Simulation summary

PbSc2ZrO6 (space group R32)
functional: GGA-PBEsol
harmonic average of the effective mass of holes over crystal directions: 2.877 m_0

ordered In₀.₂₅Ga₀.₇₅P (space group P4̄m2), lattice fixed to that of InAl₃P₄
functional: DFT-LDA
harmonic average of the effective mass of holes over crystal directions: 0.182 m_0

C₂H₅N₁₁O₂ (space group P1̄)
functional: rVV10
remark: doubtful
harmonic average of the effective mass of holes over crystal directions: 8.364 m_0

SrAsH (space group R3m), +0.75% biaxial strain parallel to (0001)
functional: r²SCAN
harmonic average of the effective mass of holes over crystal directions: 0.292 m_0
median photon energy hν for optical transitions: 4.625 eV
strain-induced change in total energy: 0.529 meV atom⁻¹
average of the two in-plane principal stresses (tension taken as positive): 0.555 GPa

CBrN (space group Pmmn), pressurized to 1.5 GPa
functional: r2SCAN+D3(BJ)
remark: doubtful
harmonic average of the effective mass of holes over crystal directions: 1.484 m_0

B2 caesium bromide, -0.8% biaxial strain parallel to (110)
functional: GGA-PBEsol
remark: doubtful
harmonic average of the effective mass of holes over crystal directions: 1.013 m_0

NaBaAgSnS4 (space group I-4)
functional: SCAN+rVV10
harmonic average of the effective mass of holes over crystal directions: 1.034 m_0

SrPtO3 (space group Cmcm)
functional: DFT-LDA
remark: doubtful
harmonic average of the effective mass of holes over crystal directions: 1.822 m_0

3R-molybdenum(IV) selenide
functional: GFN1-xTB (tight binding)
remark: doubtful: it relaxed to a cell whose proportions differ from the given one's by over 8%
harmonic average of the effective mass of holes over crystal directions: 1.317 m_0
measured: MoSe2 (P63/mmc): hole mass 0.6 m_e (monolayer, 80 K, micro-ARPES)

rock-salt strontium monoxide (space group Fm3̄m)
functional: rev-vdW-DF2
harmonic average of the effective mass of holes over crystal directions: 0.832 m_0
arithmetic mean of the Voigt and Reuss shear moduli: 59.54 GPa
E_Hill: 146.7 GPa
Poisson's ratio (Voigt–Reuss–Hill average): 0.232
isotropic aggregate V_P: 5.841 km s⁻¹
transverse acoustic velocity v_T in polycrystalline form: 3.452 km s⁻¹
measured: shear modulus 58.7 GPa, Young's modulus 146.9 GPa (240 K, Hill average of single-crystal elastic constants), Poisson's ratio 0.212 (300 K, Hill average of single-crystal elastic constants), longitudinal speed of sound 5.674 km/s (rock salt, single crystal, 300 K, Hill average from single-crystal constants, ultrasonic pulse), transverse speed of sound 3.49 km/s (240 K, Hill average of single-crystal elastic constants)

Ca₃Mg₆Sb₂PAs₃ (space group P31m)
functional: GGA-PBEsol
harmonic average of the effective mass of holes over crystal directions: 0.231 m_0

C₁₀H₈N₆ (space group P2₁), pressurized to 1 GPa
functional: HISS
remark: doubtful
harmonic average of the effective mass of holes over crystal directions: 8.996 m_0

silver bismuth ditelluride (AgBiTe₂) (space group R3m)
functional: optPBE-vdW
harmonic average of the effective mass of holes over crystal directions: 0.269 m_0

Al₂H₂FBr₃ (space group P3m1)
functional: MVS
harmonic average of the effective mass of holes over crystal directions: 1.499 m_0

elemental silicon (Si) (space group C2/m)
functional: rMS-RPBEl
harmonic average of the effective mass of holes over crystal directions: 0.276 m_0
measured: Si (Fd-3m): hole mass 0.49 m_e (300 K)

Pb₂CdBeTe₄ (space group P3m1)
functional: r2SCAN+rVV10
harmonic average of the effective mass of holes over crystal directions: 0.502 m_0

SbInF₆ (space group R3̄)
functional: GAM
remark: doubtful: it relaxed to a cell whose proportions differ from the given one's by over 8%
harmonic average of the effective mass of holes over crystal directions: 1.674 m_0
arithmetic mean of the Voigt and Reuss shear moduli: 15.30 GPa
E_Hill: 33.01 GPa
elastic modulus C11: 30.23 GPa
elastic modulus C12: -8.45 GPa

BaBi2HfO6 (space group R3), +2.25% shear strain between [0001] and [1-100]
functional: r²SCAN
remark: doubtful
harmonic average of the effective mass of holes over crystal directions: 2.046 m_0

chalcopyrite MgSiP2 (space group I-42d), +1% uniaxial strain along [100]
functional: rSCAN
harmonic average of the effective mass of holes over crystal directions: 0.365 m_0
median photon energy hν for optical transitions: 4.985 eV
strain-induced change in total energy: 0.549 meV atom⁻¹
uniaxial normal stress (compression negative): 0.824 GPa

InTlF6 (space group R-3), on the lattice of BiTlF6
functional: HSE
remark: doubtful
harmonic average of the effective mass of holes over crystal directions: 1.416 m_0

BeCdHgS₃ (space group P3m1)
functional: DFT-LDA
harmonic average of the effective mass of holes over crystal directions: 0.316 m_0

ordered Sr₀.₅Ca₀.₅Se₂ (space group P4/nbm)
functional: TASK
harmonic average of the effective mass of holes over crystal directions: 0.448 m_0
median photon energy hν for optical transitions: 6.268 eV

ZrO2 (space group Pca21), +1.5% shear strain between [010] and [100]
functional: GGA-PBEsol
harmonic average of the effective mass of holes over crystal directions: 1.962 m_0
strain-induced change in total energy: 0.966 meV atom⁻¹
shear stress component: 1.838 GPa

PbCdF₄ (space group C2/m), lattice fixed to that of PbCuF₄
functional: optPBE-vdW
harmonic average of the effective mass of holes over crystal directions: 4.103 m_0

BaSrLaBiO₆ (space group Cm)
functional: r²SCAN
remark: doubtful
harmonic average of the effective mass of holes over crystal directions: 1.259 m_0

lanthanum yttriate (LaYO₃) (space group R3̄), -0.75% biaxial strain parallel to (112̄0)
functional: HSE
remark: doubtful
harmonic average of the effective mass of holes over crystal directions: 1.403 m_0

C₂H₆Zn (space group P2₁/c)
functional: r2SCAN+D3(BJ)
remark: doubtful
harmonic average of the effective mass of holes over crystal directions: 2.454 m_0

Mg₂LuSbO₆ (space group R3), lattice fixed to that of Mg₂ScSbO₆
functional: GGA-PBEsol
harmonic average of the effective mass of holes over crystal directions: 2.912 m_0
arithmetic mean of the Voigt and Reuss shear moduli: 88.09 GPa
E_Hill: 227.4 GPa
elastic modulus C11: 310.1 GPa
elastic modulus C12: 143.5 GPa

BaCdBiF (space group P4/nmm)
functional: GGA-PBEsol
remark: doubtful: the gap is so narrow that the bands may be inverted
harmonic average of the effective mass of holes over crystal directions: 0.213 m_0

CH₃N₃O₂Se (space group P1̄), +1.6% biaxial strain in (010), no Poisson relaxation
functional: rVV10
harmonic average of the effective mass of holes over crystal directions: 3.936 m_0
strain-induced change in total energy: 0.647 meV atom⁻¹
average of the two in-plane principal stresses (tension taken as positive): 0.515 GPa

C₁₂H₁₀Cl₂HgN₂O₄ (space group P1̄), -4.5% biaxial strain in (001), no Poisson relaxation
functional: r2SCAN+D3(BJ)
remark: doubtful
harmonic average of the effective mass of holes over crystal directions: 2.308 m_0

ordered In₀.₈Al₀.₂P₀.₆As₀.₄ (space group I4̄m2)
functional: r²SCAN
harmonic average of the effective mass of holes over crystal directions: 0.173 m_0
arithmetic mean of the Voigt and Reuss shear moduli: 35.32 GPa
E_Hill: 90.24 GPa
elastic modulus C11: 122.8 GPa
elastic modulus C12: 28.46 GPa